Computed values

r²SCAN+U run on K3V4F13 (space group #139) finished: average volume per atom = 13.1 A^3/atom
r²SCAN+U run on Na2CuFeO4 (space group #10) finished: average volume per atom = 10.3 A^3/atom
r2SCAN run on GdNi3 (space group #166) finished: average volume per atom = 14.3 A^3/atom; vs measured: volume 14.70 Å³/atom (diffraction)
r²SCAN+rVV10 run on ArThSn2O4 (space group #123) finished: average volume per atom = 20.8 A^3/atom
r²SCAN+rVV10 run on Ag2BeCl4 (space group I-42m) finished: average volume per atom = 24.5 A^3/atom
r²SCAN+D4 run on Y(OH)Se (space group #186) finished: average volume per atom = 16.0 A^3/atom
r²SCAN+rVV10 run on Cs2AgCl4 (space group #139) finished: average volume per atom = 31.4 A^3/atom
r2SCAN run on YMnFe2Co2 (space group #44) finished: average volume per atom = 14.4 A^3/atom
r²SCAN+D4 run on HgBrCl (space group #62) finished: average volume per atom = 30.3 A^3/atom
r2SCAN run on Rb4K2Fe2O5 (space group #12) finished: average volume per atom = 21.3 A^3/atom
PBE run on Cs4NiAg2O2 (space group P42/mmc) finished: average volume per atom = 38.0 A^3/atom
r²SCANh run on LiNbO3-type PbZnO3 finished: average volume per atom = 12.1 A^3/atom
r2SCAN run on W3MoC4 (space group #187) finished: average volume per atom = 10.4 A^3/atom
r²SCAN+rVV10 run on HfZrS4 (space group #10) finished: average volume per atom = 22.6 A^3/atom
r2SCAN run on RbLa2Br4Cl (space group #140) finished: average volume per atom = 31.8 A^3/atom
r2SCAN run on C40 CrSi2 finished: average volume per atom = 11.6 A^3/atom; vs measured: volume 12.02 Å³/atom (diffraction)
r2SCAN run on LiTlS2 (space group #33) finished: average volume per atom = 23.9 A^3/atom
PBE run on VMnSi4 (space group #123), treated as non-magnetic finished: average volume per atom = 12.2 A^3/atom
r2SCAN run on Lu7Ni8Zn14 (space group #225) finished: average volume per atom = 15.8 A^3/atom
r2SCAN run on BaFe2OSe2 (space group #123) finished: average volume per atom = 19.8 A^3/atom
r²SCAN+D4 run on CuBr2 (space group P21/c) finished: average volume per atom = 24.4 A^3/atom; vs measured: CuBr2 (C2/m): volume 25.58 Å³/atom (293 K, diffraction)
r2SCAN run on Cs3Ba6Ge2Cl7 (space group P-31m) finished: average volume per atom = 38.9 A^3/atom
HSE06+D3 run on InGaSeS (space group #164) finished: average volume per atom = 24.5 A^3/atom
PBE run on Nb2B5 (space group #12) finished: average volume per atom = 9.6 A^3/atom